DFT results

orthorhombic EuPdZn in Pnma was studied in DFT-r2SCAN, where its density equals 8.55 g/cm³, its energy above competing phases equals -34 meV/atom, its cohesive energy equals 3.24 eV/atom and its states at Fermi level equals 0.57 per eV per atom.
tetragonal Na3WO4Cl in P4/nmm was studied in DFT-HSE06, where its calculated band gap equals 6.27 eV.
Within DFT-PBE, hexagonal Ti6ZnAl in P-6m2 is found to have a volume of 16.5 Å³ per atom.
Within DFT-r2SCAN, cubic RhIrAl2 in Fm-3m is found to have a net magnetic moment of 0.00 μB per atom.
Within DFT-r2SCAN, Cr4FeBe7 in P-3m1 is found to have a bulk modulus of 112 GPa.
Within DFT-r2SCAN, orthorhombic Ce4Ni15Al5 in Cmmm (remark: the magnetic order is undecided) is found to have a largest atomic moment of 0.38 μB, a magnetisation of 0.03 T and a size of the spin polarisation at Fermi level of 17 %.
triclinic BrCl in P-1 was studied in DFT-HSE06, where its calculated least direct gap equals 1.88 eV.
Within DFT-PBE, hexagonal Ti5CuSn3 in P6_3/mcm is found to have a net magnetic moment of 0.00 μB per atom.
monoclinic NaCuGe2O6 in Cm was studied in r²SCAN+rVV10, where its density equals 4.58 g/cm³ and its cohesive energy equals 4.63 eV/atom.
Within DFT-r2SCAN, cubic Cs7NaSi8 in Pa-3 is found to have a volume of 38.9 Å³ per atom.
Within DFT-r2SCAN, rhombohedral CsAu2As in R-3m is found to have a density of 6.64 g/cm³, an energy above competing phases of -12 meV/atom and a cohesive energy of 3.02 eV/atom.
tetragonal Cs2CrCl5 in P4/mmm was studied in r²SCAN+U, where its density equals 3.05 g/cm³ and its energy above competing phases equals 27 meV/atom.
Within DFT-r2SCAN, orthorhombic TiFeSi in Ima2 (non-spin-polarized) is found to have a volume of 12.7 Å³ per atom. Measurements on TiFeSi (Ima2) find a volume of 13.23 Å³/atom (diffraction).
Within DFT-HSE06, tetragonal NaBaAgS2 in I-4m2 is found to have a calculated band gap of 2.39 eV.
TaAuZn in P63/mmc was studied in DFT-r2SCAN, where its formation energy equals -0.05 eV per atom.
Within DFT-PBE, orthorhombic TiFe6Co3 in Pmmm is found to have a formation energy of -0.10 eV per atom.
monoclinic PdSe2 was studied in r²SCAN+rVV10, where its density equals 7.17 g/cm³, its energy above competing phases equals -47 meV/atom, its cohesive energy equals 3.61 eV/atom and its states at Fermi level equals 0.04 per eV per atom. In experiments on PdSe2 (distorted pyrite-type orthorhombic, Pbca), the density is 6.77 g/cm³.
Within r²SCANh, tetragonal PbWO4 is found to have a volume of 15.0 Å³ per atom. Experiment gives PbWO4 (I41/a) a volume of 15.04 Å³/atom (290 K, diffraction).
monoclinic KAuI3 in C2/m was studied in r²SCAN+rVV10, where its calculated band gap equals 0.71 eV.
Within DFT-r2SCAN, orthorhombic Na2AuAs in Cmcm is found to have a net magnetic moment of 0.00 μB per atom.
rhombohedral LiBe3AlO5 in R3m was studied in DFT-r2SCAN, where its net magnetic moment equals 0.00 μB per atom.
Within DFT-r2SCAN, cubic MnNiRuSb in F-43m is found to have a formation energy of -0.13 eV per atom.
monoclinic CeNb5O14 in P2_1/m was studied in DFT-r2SCAN, where its net magnetic moment equals 0.00 μB per atom.
orthorhombic CsPrHgSe3 in Cmcm was studied in DFT-r2SCAN, where its formation energy equals -1.46 eV per atom.